Simulation summary

We ran r²SCAN on tetragonal copper cobalt sulfide (Cu3CoS4) [No. 121] and found that its bulk elastic modulus is 88 GPa.

When tetragonal Ta3BC2 [No. 139] is calculated with r²SCAN, the bulk elastic modulus is 314 GPa.

We ran r²SCAN on Sr3Au8In3 [C2/m] and found that its bulk elastic modulus is 69 GPa.

We ran r²SCAN on cubic perovskite BaGeO3 [Pm-3m] and found that its bulk elastic modulus is 170 GPa.

When cubic nickel indium selenide (Ni4InSe8) [No. 216] is calculated with r²SCAN, the bulk elastic modulus is 60 GPa.

We ran r2SCAN+rVV10 on orthorhombic Na4SiSe4 [No. 62] and found that its bulk elastic modulus is 22 GPa.

When rhombohedral scandium zirconium oxide (Sc2Zr5O13) [No. 146] is calculated with r²SCAN, the bulk elastic modulus is 211 GPa.

We ran r²SCAN on tetragonal yttrium nickel copper arsenide (Y2Ni4CuAs3) [No. 115] and found that its bulk elastic modulus is 140 GPa.

We ran r²SCAN on Zn3Al2Se6 [R3] and found that its bulk elastic modulus is 46 GPa.

We ran r²SCAN on monoclinic yttrium copper silicide (Y2CuSi2) [No. 12] and found that its bulk elastic modulus is 98 GPa.

We ran r²SCAN on rhombohedral Sr-Cu-Al compound Sr3Cu2Al7 [No. 166] and found that its bulk elastic modulus is 63 GPa.

When orthorhombic La-Ni-Al compound LaNi2Al5 [No. 71] is calculated with r²SCAN, the bulk elastic modulus is 102 GPa.

When orthorhombic La-Y-Rh-Pd compound LaYRhPd [No. 38] is calculated with r²SCAN, the bulk elastic modulus is 84 GPa.

When orthorhombic Ca-Sc-Pt-Ga compound CaScPt2Ga4 [No. 38] is calculated with r²SCAN, the bulk elastic modulus is 107 GPa.

We ran r²SCAN on monoclinic Mg-Pd-Cu compound MgPd8Cu2 [No. 12] and found that its bulk elastic modulus is 164 GPa.

We ran r²SCAN on orthorhombic Sr-Ni-Al compound SrNiAl3 [No. 62] and found that its bulk elastic modulus is 71 GPa.

When hexagonal Ba(ClO4)2·3H2O [No. 176] is calculated with r²SCAN, the bulk elastic modulus is 28 GPa.

We ran r²SCAN on orthorhombic YSc2Cu4Ge2Si2 [No. 71] and found that its bulk elastic modulus is 119 GPa.

We ran r²SCAN on triclinic manganese nitride (MnN) [No. 2] and found that its bulk elastic modulus is 104 GPa. When MnN (I4/mmm) is measured, the bulk modulus is 173 GPa (powder, X-ray diffraction in a diamond anvil cell).

We ran r²SCAN on MnZr5N6 [C2/m] and found that its bulk elastic modulus is 246 GPa.

We ran r2SCAN+U on tetragonal CoPtTeO6 [No. 102] and found that its bulk elastic modulus is 211 GPa.

When tetragonal NdNi2B2C [No. 139] is calculated with r²SCAN, the bulk elastic modulus is 184 GPa.

We ran r²SCAN on monoclinic KCN [No. 9] and found that its bulk elastic modulus is 16 GPa. Experimentally, KCN (cubic, Fm-3m) has a bulk modulus of 14.3 GPa (single crystal, 298 K, derived from single-crystal elastic constants).

We ran r²SCAN on monoclinic RbHTeOF4 [No. 15] and found that its bulk elastic modulus is 19 GPa.

When tetragonal dysprosium nickel phosphide (DyNi2P2) [No. 139] is calculated with r²SCAN, the bulk elastic modulus is 160 GPa.

When monoclinic C16H12CdCl2N4O2 [No. 15] is calculated with r2SCAN+rVV10, the bulk elastic modulus is 15 GPa.

We ran r2SCAN+rVV10 on monoclinic scandium indium telluride (Sc3In2Te6) [No. 12] and found that its bulk elastic modulus is 36 GPa.

We ran r2SCAN+rVV10 on NaCuZrTe3 [Pnma] and found that its bulk elastic modulus is 33 GPa.

When orthorhombic zirconium tin sulfide (Zr3SnS) [No. 62] is calculated with r²SCAN, the bulk elastic modulus is 123 GPa.

When Na4Li5(BO3)3 [C2/c] is calculated with r²SCAN, the bulk elastic modulus is 70 GPa.

When tetragonal rubidium gold carbide (RbAuC2) [No. 123] is calculated with r²SCAN, the bulk elastic modulus is 36 GPa.

When Cu2Zn7 [P-31m] is calculated with r²SCAN, the bulk elastic modulus is 108 GPa.